Simulation summary

Crystal	Space group	Case	experiment	Theory	Volume [Å³/atom]
B19 WIr	Pmma	+0.75% biaxial strain in the (001) plane	unstrained WIr (Pmma): volume 14.78 Å³/atom (diffraction)	PET-OMat-S (machine-learned potential)	15.3
trigonal niobium carbide Nb2C	P-3m1	-	-	BLYP	14.7